{"compound": "(010)-oriented orthorhombic AsRhZr surface", "space_group": "No. 62", "system": "slab thickness = 7.8 Å", "method": "rVV10", "calculated E_gap [eV]": 0.00}
{"compound": "perovskite YTiO3", "space_group": "Pnma", "method": "r²SCAN+rVV10", "highest spin moment of any atom [μB]": 0.706, "expt.": "ordered moment 0.753 μB (for Ti, the component along the 7.6 Å axis, at 2 K, by neutron diffraction, on a powder)"}